Calculated properties

| compound | space group | system | functional | remark | result | observed |
|---|---|---|---|---|---|---|
| Ag2GaAlO4 | P-3m1 | Sn substituting for Ga, 1 in 4 | GGA-PBE | doubtful: it includes the strain energy of another functional's geometry | energy of substitution 1.91 eV | - |
| Sn3SeTe2 | P-3m1 | neutral vacancy on the Sn sublattice (VSn) (next to 6 Te), 24 atoms per supercell, pure elements as reference | SevenNet-l3i5 (machine-learned potential) | - | defect formation energy 0.66 eV | - |
| Al3GaO6 | R3 | - | RPBE+D3 | - | theoretical largest gap near E_F 4.622 eV; theoretical energy of the lowest unoccupied state relative to the highest occupied state 4.622 eV | Al3GaO6 (alloy, R-3c): band gap 7.88 eV (film, XPS energy-loss onset) |
| HfSnSe3Te | Cm | freestanding sheet, 1L nanosheet | WC | doubtful | WF 5.17 eV | - |
| Y2O3 | R-3c | (0001) surface, 12.7 Å film | GGA-PBE | - | mean nearest-neighbour distance 2.190 Å; film thickness measured between the outermost atomic centers 11.27 Å; minimum nearest-neighbour distance 2.067 Å | - |
| CdZnS2 | P3m1 | (11-20) surface, 7.9 Å film | HSE03 | - | theoretical bandgap 3.09 eV | - |
| In4Ga3AlN8 | Cm | neutral vacancy on the In sublattice (VIn) (site 1 of 4), 32-atom supercell | GGA-PBEsol | - | total spin moment per cell 2.998 μ_B; maximum local spin moment 0.505 μ_B | - |
| hafnium(IV) selenide | P6_3/mmc | freestanding sheet, N = 2 layers | PBE+D3(BJ) | - | cleavage energy 0.43 J/m^2 | - |
| gold (111) | Fm-3m | thickness t = 21.6 Å | LDA (VWN) | doubtful: it includes the strain energy of another functional's geometry | surface energy σ 1.28 J/m^2 | Au (Fm-3m): mean surface energy 1.41 J/m² (near melting point) |
| zirconium titanate (100) | C2/m | thickness t = 10.1 Å | r²SCAN | doubtful: it includes the strain energy of another functional's geometry | surface energy σ 1.25 J/m^2 | - |
| wurtzite magnesium telluride (11-20) | P6_3mc | thickness t = 11.4 Å | DFT-LDA | doubtful: it includes the strain energy of another functional's geometry | surface energy σ 0.43 J/m^2 | - |
| Cu2InAlO4 | Pnnm | neutral vacancy on the In sublattice (VIn), 32 atoms per supercell, pure elements as reference | WC | doubtful: it includes the strain energy of another functional's geometry | defect formation energy 5.97 eV | - |
| CdHgBr4 | C2/m | - | PBEsol+D3(BJ) | - | reciprocal of the direction-averaged inverse hole effective mass 0.927 m_0 | - |
| Rb2SnO2 (100) | P2_12_12_1 | thickness t = 5.9 Å | HSE06+D3(BJ) | - | theoretical lowest direct bandgap 2.608 eV | - |
| zinc-blende gallium(III) antimonide | F-43m | neutral vacancy on the Ga sublattice (VGa), 32-atom supercell | GGA-PBEsol | doubtful | total spin moment per cell 0.010 μ_B; maximum local spin moment 0.000 μ_B | - |
| Sr4MgZnN4 | Cmmm | neutral vacancy on the N sublattice (VN) (next to 1 Mg), 30 atoms per supercell, pure elements as reference | DFT-LDA | doubtful: it includes the strain energy of another functional's geometry | defect formation energy 2.02 eV | - |
| In8Se5S3 | Pm | neutral vacancy on the S sublattice (VS) (site 3 of 3), 32 atoms per supercell, pure elements as reference | MACE-MPA-0+D3(BJ) (machine-learned potential) | - | defect formation energy 2.62 eV | - |
| thallium indium sulfide-II (11-20) | - | thickness t = 3.8 Å | HSE06@PBE | - | valence band maximum below the vacuum level 6.40 eV | - |
| In2Al3As4Sb | Cm | substitutional Se impurity at the As site (SeAs) (site 4 of 4), 1 in every 12 substituted | vdW-DF-cx | doubtful: it includes the strain energy of another functional's geometry | energy of substitution 0.27 eV | - |
| SnBiSbS4 | - | neutral Sb vacancy in a sheet, 28-atom cell, from the pure elements | DFT-LDA | doubtful | defect formation energy 1.94 eV | - |
| 2H graphite (carbon) | - | freestanding sheet, N = 2 layers | DFT-LDA | doubtful | WF 4.53 eV | C (graphene, P63/mmc): work function 4.6 eV (monolayer) |
| TaTiSi2 (010) | Pmc2_1 | thickness t = 10.0 Å | GGA-PBE | doubtful: it includes the strain energy of another functional's geometry | surface energy σ 2.48 J/m^2 | - |
| rock-salt ScN | Fm-3m | (110) surface, 16.0 Å film | HSE | - | valence band maximum below the vacuum level 3.80 eV | - |
| germanium-I | - | neutral F interstitial defect (F_{i}), 32-atom supercell | GFN1-xTB (tight binding) | - | DOS near E_F (about ±0.4 eV) 0.124 states/eV per atom | - |